{"compound": "Sn7Ge6Si3", "space_group": "Pm", "system": "neutral Ge vacancy (site 4 of 6), 32-atom cell", "method": "r2SCAN+rVV10", "computed occupied-unoccupied gap [eV]": 0.000}
{"compound": "β-CuCNS", "space_group": "No. 186", "method": "PBE0", "computed largest eigenvalue gap in the neighborhood of the Fermi level [eV]": 3.942, "computed occupied-unoccupied gap [eV]": 3.942, "expt.": "band gap = 3.6 eV"}